DFT results

PbMn13SeS13 in #146 was studied in r2SCAN, at 300 K with vibrations, where its phonon-corrected volume V at 300 K from the r2SCAN meta-GGA equals 18.44 A^3/atom.

Au in P63/mmc was studied in r2SCAN+rVV10, at 300 K with vibrations, where its phonon-corrected volume V at 300 K from the r2SCAN meta-GGA equals 19.25 A^3/atom. Experimentally, Au (Fm-3m) has a volume of 16.96 Å³/atom (diffraction).

rock-salt niobium carbide was studied in r2SCAN, at 300 K with vibrations, where its phonon-corrected volume V at 300 K from the r2SCAN meta-GGA equals 11.36 A^3/atom. In the lab, NbC (Fm-3m) shows a volume of 11.16 Å³/atom (diffraction).

Within r2SCAN, at 300 K with vibrations, LiMg7B16 in #191 is found to have a phonon-corrected volume V at 300 K from the r2SCAN meta-GGA of 9.64 A^3/atom.

Ca2YTh3Sb6 in #12 was studied in r2SCAN, at 300 K with vibrations, where its phonon-corrected volume V at 300 K from the r2SCAN meta-GGA equals 32.51 A^3/atom.

Within r2SCAN, at 300 K with vibrations, alpha-dicobalt silicide is found to have a phonon-corrected volume V at 300 K from the r2SCAN meta-GGA of 10.56 A^3/atom. Experiment gives it a volume of 10.89 Å³/atom (diffraction).

Within r2SCAN, at 300 K with vibrations, Be2BPN4 in #82 is found to have a phonon-corrected volume V at 300 K from the r2SCAN meta-GGA of 7.31 A^3/atom.

Within r2SCAN, at 300 K with vibrations, Y6Ge4SiTe in #63 is found to have a phonon-corrected volume V at 300 K from the r2SCAN meta-GGA of 23.95 A^3/atom.

Within r2SCAN, at 300 K with vibrations, α-ferric oxide in #167 is found to have a phonon-corrected volume V at 300 K from the r2SCAN meta-GGA of 10.08 A^3/atom. Experiment gives it a volume of 10.09 Å³/atom (diffraction).